Simulation summary

cubic Mg (Fm3̄m)
functional: PBEsol+D3(BJ)
mean atomic volume: 21.5 Å3/atom
measured: Mg (P63/mmc): volume = 23.24 Å³/atom (diffraction)

K2NiF4-type Sr₂TiO₄
functional: rigid-ion Morse (force field)
lowest optical-branch frequency at the BZ center (negative for an imaginary mode): 108.4 cm^-1

hexagonal Ru₂SnSi (P6̄m2)
functional: GGA-PBEsol
mean atomic volume: 17.3 Å3/atom

trigonal Pb₂Si₆C₇Ge (P3m1), (0001)-plane biaxial strain: -3.6%
functional: rev-vdW-DF2
cell parameter a: 3.103 Å
volumetric mass density: 5.946 g/cm3
average distance from each atom to its closest neighbor: 1.988 Å
min. C–1NN distance: 1.840 Å
d_max from C to its first coordination shell: 2.314 Å

orthorhombic Pb₃ZrTi₂O₉ (Pmm2), (010)-plane biaxial strain: +3%
functional: HSE
computed smallest direct gap: 3.696 eV

tetragonal BaSrRu₂O₆ (P4/mmm)
functional: SevenNet-l3i5 (machine-learned potential)
elastic constant C44: 63.04 GPa
Poisson's ratio (Voigt–Reuss–Hill average): 0.329
polycrystalline longitudinal elastic wave velocity vl: 6.048 km s⁻¹
polycrystalline transverse sound velocity: 3.051 km s⁻¹
Debye temperature ΘD from the average sound velocity: 432.8 K

Sn3Si (P3m1), -3% biaxial strain in the (0001) plane
functional: GGA-PBE
cell parameter a: 4.341 Å
lattice constant c: 22.63 Å
volumetric mass density: 5.183 g/cm3
average distance from each atom to its closest neighbor: 2.680 Å
min. Si–1NN distance: 2.614 Å
d_max from Si to its first coordination shell: 2.647 Å

monoclinic Mg₃ZnO₄ (C2/m)
functional: HSE
computed bandgap: 5.07 eV

tetragonal MoIrCuAl₆ (I4mm)
functional: PET-OMat-S (machine-learned potential)
elastic constant C44: 47.41 GPa

TiTa2NbC4 (Cm)
functional: SevenNet-l3i5 (machine-learned potential)
lowest optical-branch frequency at the BZ center (negative for an imaginary mode): 91.76 cm^-1

orthorhombic Pb₂SnTiO₆ (Pmm2)
functional: LDA
remark: doubtful
conduction-band effective mass: 0.73 m0

zincblende GaP (F4̄3m), (001)-plane biaxial strain: -1%
functional: GW (G0W0 from PBE)
computed bandgap: 2.11 eV
measured: unstrained GaP (sphalerite, F-43m): band gap = 2.24 eV (298 K)

GeSe, atomically thin sheet, uniaxial Δa/a0 = +1.5%, with a the shortest lattice vector
functional: GGA-PBEsol
cell parameter a: 4.000 Å
b: 4.023 Å
average distance from each atom to its closest neighbor: 2.500 Å
vertical height h between the lowest and highest atoms: 2.651 Å
min. Se–1NN distance: 2.500 Å
d_max from Se to its first coordination shell: 2.688 Å

orthorhombic AlB₃N₄ (Imm2)
functional: r²SCAN
computed smallest direct gap: 3.501 eV

trigonal HgCdSe₂ (P3m1), under 2 GPa pressure
functional: HSE
computed bandgap: 0.27 eV

cubic HfO₂
functional: HSE
computed smallest direct gap: 5.392 eV
measured: HfO2 (monoclinic, P21/c): smallest direct gap = 5.61 eV (powder, 300 K, diffuse reflectance)

TiSe2, sheet, on the lattice of GeSe2
functional: GGA-PBE
density of states N(E) averaged over approximately EF ± 0.2 eV: 0.231 states/eV per atom

monoclinic GaAl₃As₄ (Cm), +3% [001]/[010] shear strain
functional: LDA
remark: doubtful
static dielectric constant κ: 12.3

Al2PAs (P3m1), +2.4% biaxial strain in the (0001) plane
functional: r2SCAN+D3(BJ)
E(ε) − E(0): 14.37 meV/atom
mean biaxial stress (tension positive): 4.315 GPa

hexagonal Zr₂AlN (P6₃/mmc), (0001)-plane biaxial strain: +1.6%
functional: GGA-PBE
density of states N(E) averaged over approximately EF ± 0.2 eV: 0.387 states/eV per atom
E(ε) − E(0): 7.218 meV/atom
mean biaxial stress (tension positive): 4.284 GPa

hexagonal Ta₂NbP₃ (P6̄m2)
functional: PET-OMAD-S (machine-learned potential)
remark: without LO-TO splitting
highest phonon wavenumber at q = 0 (without LO–TO splitting): 397 cm^-1

CdMnTe2 (P3m1)
functional: r²SCAN
remark: not the ground state
computed bandgap: 0.97 eV
measured: CdMnTe2 (alloy, F-43m): band gap = 2.1 eV (293 K, optical absorption edge)

tetragonal Sb₂AlAs₃ (I4̄m2)
functional: PBE+D3(BJ)
ΔHf: 0.16 eV per atom

rhombohedral Bi₂FeAlO₆ (R3), +2.25% [0001] uniaxial strain
functional: GGA-PBEsol
remark: not the ground state
cell parameter a: 5.457 Å
lattice constant c: 13.86 Å
volumetric mass density: 8.317 g/cm3
average distance from each atom to its closest neighbor: 1.992 Å
min. O–1NN distance: 1.884 Å
d_max from O to its first coordination shell: 1.988 Å